- ZrO2 (P42/nmc), Sn substituting for Zr, 1 in 16: optB86b-vdW theoretical largest gap near EF 4.071 eV, theoretical highest occupied to lowest unoccupied eigenvalue gap 4.071 eV; vs measured: undoped ZrO2 (tetragonal, P42/nmc): band gap 5.8 eV
- Bi2Sr5O2 (P4/mmm), Ba atom occupying a Sr lattice site (12-fold site), 1/20 substitution: DFT-HSE06 theoretical largest gap near EF 1.135 eV, theoretical highest occupied to lowest unoccupied eigenvalue gap 1.135 eV
- ordered Ga0.5Al0.5Sb (C222), neutral Ga on the Al site (site 1 of 2), simulation box of 24 atoms: DFT-HSE06 theoretical largest gap near EF 1.079 eV, theoretical highest occupied to lowest unoccupied eigenvalue gap 1.079 eV
- cotunnite-type CaF2, neutral F self-interstitial, simulation box of 48 atoms: DD-r2SCANH (remark: doubtful) theoretical largest gap near EF 7.788 eV; vs measured: undoped CaF2 (Fm-3m): band gap 12.0 eV (298 K)
- ordered ZnS0.25Se0.75 (I-42m): DFT-HSE06 theoretical largest gap near EF 2.624 eV, theoretical highest occupied to lowest unoccupied eigenvalue gap 2.624 eV
- Al4SrO7 (C2/c), Cd atom occupying an Al lattice site (site 1 of 2), 1/16 substitution: DFT-HSE06 theoretical largest gap near EF 3.061 eV, theoretical highest occupied to lowest unoccupied eigenvalue gap 2.227 eV, total spin moment ms of the cell 1 Bohr magnetons, maximum spin magnetic moment on a single atom 0.583 Bohr magnetons; vs measured: Al4SrO7 (C2/c): optical gap 5.11 eV (powder, doped with 15% Dy3+, combustion synthesis, UV absorption)
- cinnabar-type HgSe (P3221): HSE06+D3(BJ) theoretical largest gap near EF 1.240 eV, theoretical highest occupied to lowest unoccupied eigenvalue gap 1.240 eV; vs measured: HgSe (F-43m): band gap 0.0 eV (zero-gap material)
- cinnabar (HgS) (P3221), Fe substituting for Hg, 1 in 12: HSE06+D3(BJ) theoretical largest gap near EF 1.956 eV, theoretical highest occupied to lowest unoccupied eigenvalue gap 1.956 eV, total spin moment ms of the cell 4 Bohr magnetons, maximum spin magnetic moment on a single atom 3.558 Bohr magnetons; vs measured: undoped HgS (P3221): band gap 2.0 eV
- HfPt2S3Se3, Te substituting for S (site 2 of 3) in a sheet, 1 in 9: DFT-HSE06 theoretical largest gap near EF 1.609 eV, theoretical highest occupied to lowest unoccupied eigenvalue gap 1.609 eV
- melilite-type MnSr2Si2O7: r2SCAN+rVV10 theoretical largest gap near EF 2.385 eV, theoretical highest occupied to lowest unoccupied eigenvalue gap 2.385 eV
- majindeite (Mo3Mg2O8), Mn atom occupying a Mo lattice site, 1/6 substitution: DFT-HSE06 (remark: doubtful: a label or description may not fit the structure that was computed) theoretical largest gap near EF 1.595 eV, theoretical highest occupied to lowest unoccupied eigenvalue gap 1.595 eV, total spin moment ms of the cell 1 Bohr magnetons, maximum spin magnetic moment on a single atom 2.287 Bohr magnetons
- TaSc2LiO6 (R3), neutral O vacancy (4-fold site), simulation box of 70 atoms: HISS theoretical largest gap near EF 4.301 eV, theoretical highest occupied to lowest unoccupied eigenvalue gap 2.506 eV
- rhombohedral AlLaO3, Bi atom occupying an Al lattice site, 1/8 substitution: r2SCAN+rVV10 theoretical largest gap near EF 3.243 eV, theoretical highest occupied to lowest unoccupied eigenvalue gap 3.243 eV; vs measured: undoped AlLaO3 (perovskite, R-3c): band gap 5.6 eV
- PbZr2Ba3O9 (P-3m1): DFT-HSE06 theoretical largest gap near EF 4.401 eV, theoretical highest occupied to lowest unoccupied eigenvalue gap 4.401 eV
- half-Heusler RhZrSb, Pb atom occupying a Sb lattice site, doped with 12.5% lead: DFT-HSE06 (remark: doubtful: differences from other cells or methods may come from unequal k-meshes, smearings or other settings) theoretical largest gap near EF 1.396 eV
- Mg2InPN4 (Pmn21), Ge substituting for In, 1 in 8: HISS theoretical largest gap near EF 2.520 eV, theoretical highest occupied to lowest unoccupied eigenvalue gap 1.230 eV, total spin moment ms of the cell 1 Bohr magnetons, maximum spin magnetic moment on a single atom 0.121 Bohr magnetons
- AgMgKSe2 (C2/m), Zn atom occupying a Mg lattice site, 1/6 substitution: DD-r2SCANH theoretical largest gap near EF 3.320 eV, theoretical highest occupied to lowest unoccupied eigenvalue gap 3.320 eV
- CuAsO4 (C2/c), neutral O vacancy (site 1 of 2), simulation box of 36 atoms: DFT-r2SCAN theoretical largest gap near EF 1.075 eV, theoretical highest occupied to lowest unoccupied eigenvalue gap 1.075 eV
- Cd12Be3As2Se13 (P1), close dopant pair: DFT-r2SCAN theoretical largest gap near EF 1.201 eV, theoretical highest occupied to lowest unoccupied eigenvalue gap 1.201 eV
- NaKS (P4/nmm), neutral K on the Na site, simulation box of 24 atoms: GW (G0W0@r2SCAN) theoretical largest gap near EF 4.478 eV, theoretical highest occupied to lowest unoccupied eigenvalue gap 4.478 eV
- pyrite-type GeN2 (Pa-3): B1WC theoretical largest gap near EF 3.899 eV, theoretical highest occupied to lowest unoccupied eigenvalue gap 3.899 eV
- AlHg2CuTe4 (Pmn2_1), Sn atom occupying an Al lattice site, 1/4 substitution: DFT-HSE06 theoretical largest gap near EF 0.447 eV, theoretical highest occupied to lowest unoccupied eigenvalue gap 0.000 eV
- Sb2Te5, neutral Sb on the Te site (4-fold site) in a sheet, simulation box of 35 atoms: HISS theoretical largest gap near EF 0.952 eV, maximum spin magnetic moment on a single atom 0.110 Bohr magnetons
- triclinic CaGe2O5, Nb atom occupying a Ca lattice site, doped with 25% niobium: DD-r2SCANH (remark: doubtful: the moment doesn't fit the electron count, so bands are partly filled on this k-mesh) theoretical largest gap near EF 2.326 eV, theoretical highest occupied to lowest unoccupied eigenvalue gap 0.000 eV, total spin moment ms of the cell 2.5 Bohr magnetons, maximum spin magnetic moment on a single atom 1.212 Bohr magnetons